DFT results

CoSbAs (No. 9) was studied in r2SCAN meta-GGA, where its calculated band gap equals 0.00 eV. ZnBe4O5 (P21) was studied in HSE06 hybrid DFT, where its calculated band gap equals 6.86 eV. cubic antiperovskite Rb<sub>3</sub>OBr was studied in HSE06 hybrid DFT, where its calculated band gap equals 1.61 eV. CsAlTiO<sub>4</sub> (No. 216) was studied in GGA-PBEsol, where its calculated band gap equals 4.57 eV. LiCuThSe3 (Cmcm) was studied in HSE06 hybrid DFT, where its calculated band gap equals 2.19 eV. CsCuNpTe3 (Cmcm) was studied in HSE06 hybrid DFT, where its calculated band gap equals 1.36 eV. Within r2SCAN meta-GGA, Ba2Rh3PtP4 (C222) is found to have a calculated band gap of 0.00 eV. Within HSE06 hybrid DFT, Ir<sub>3</sub>TeBr<sub>7</sub> (No. 160) is found to have a calculated band gap of 2.03 eV. Within r2SCANh, ilmenite NaBiO<sub>3</sub> is found to have a calculated band gap of 2.57 eV. In the lab, it shows a band gap of 2.53 eV. Li<sub>2</sub>AgAuS<sub>2</sub> (No. 15) was studied in GGA-PBEsol, where its calculated band gap equals 1.23 eV. BaPbTe<sub>2</sub> (No. 166) was studied in HSE06 hybrid DFT, where its calculated band gap equals 2.23 eV. NaSr<sub>2</sub>LaTe<sub>4</sub> (No. 6) was studied in HSE06 hybrid DFT, where its calculated band gap equals 1.38 eV. Within GGA-PBE, CaCO<sub>3</sub> (No. 11) is found to have a calculated band gap of 4.36 eV. FeNbBr<sub>6</sub> (No. 162) was studied in PBE+U, where its calculated band gap equals 0.00 eV. CsCu<sub>2</sub>I<sub>3</sub> (No. 63) was studied in HSE06 hybrid DFT, where its calculated band gap equals 3.60 eV. La<sub>2</sub>InSi<sub>2</sub> (No. 55) was studied in r2SCAN meta-GGA, where its calculated band gap equals 0.00 eV. Within r2SCAN+rVV10, MgFe2O4 (P-3m1) is found to have a calculated band gap of 1.40 eV. Within HSE06 hybrid DFT, LiTaS2 (R3m) is found to have a calculated band gap of 1.20 eV. Within r2SCAN meta-GGA, Al<sub>2</sub>VO<sub>4</sub> (No. 74) is found to have a calculated band gap of 1.27 eV. rhombohedral FeF<sub>3</sub> was studied in HSE06 hybrid DFT, where its calculated band gap equals 5.54 eV. Within HSE06 hybrid DFT, Li<sub>5</sub>GeN<sub>3</sub> (No. 9) is found to have a calculated band gap of 3.98 eV. Within r2SCAN+rVV10, RbInTe<sub>3</sub> (No. 14) is found to have a calculated band gap of 1.28 eV. Within r2SCANh, BaCuSeF (No. 129) is found to have a calculated band gap of 2.44 eV. When it is measured, the band gap is 3.0 eV (298 K, bulk sample, undoped). Within HSE06 hybrid DFT, CsK2RhF6 (F-43m) is found to have a calculated band gap of 4.69 eV. Within HSE06 hybrid DFT, Cs<sub>2</sub>NiSb<sub>2</sub> (No. 72) is found to have a calculated band gap of 0.00 eV. LiZnP (No. 216) was studied in evGW0, where its calculated band gap equals 2.10 eV. Experimentally, LiZnP (F-43m) has a band gap of 2.04 eV (optical measurement at room temperature). Within HSE06 hybrid DFT, Ba<sub>2</sub>CuO<sub>2</sub>Cl (No. 166) is found to have a calculated band gap of 3.89 eV. KBe2(BO3)F2 (R-3c) was studied in HSE06 hybrid DFT, where its calculated band gap equals 8.13 eV. In experiments on KBe2(BO3)F2 (R32), the optical gap is 9.7 eV (7 K, lowest). Within HSE06 hybrid DFT, CsAuSe<sub>3</sub> (No. 15) is found to have a calculated band gap of 1.76 eV. CsKPtTe<sub>2</sub> (No. 63) was studied in HSE06 hybrid DFT, where its calculated band gap equals 0.41 eV. Y<sub>2</sub>O<sub>2</sub>(CN<sub>2</sub>) (No. 164) was studied in HSE06 hybrid DFT, where its calculated band gap equals 5.23 eV. ZnAl<sub>2</sub>S<sub>4</sub> (No. 160) was studied in HSE06 hybrid DFT, where its calculated band gap equals 0.85 eV. Experiment gives ZnAl2S4 (layered hexagonal) a band gap of 4.36 eV.